| crystal | symmetry | case | theory | volume [Å³/atom] | experimental value |
|---|---|---|---|---|---|
| spinel CdGa2O4 | Fd-3m | - | vdW-DF-C09 | 11.6 | - |
| SBr | Aea2 | at 4 GPa | r²SCAN+rVV10 | 23.4 | SBr (Aea2) at ambient pressure: volume = 30.02 Å³/atom (diffraction) |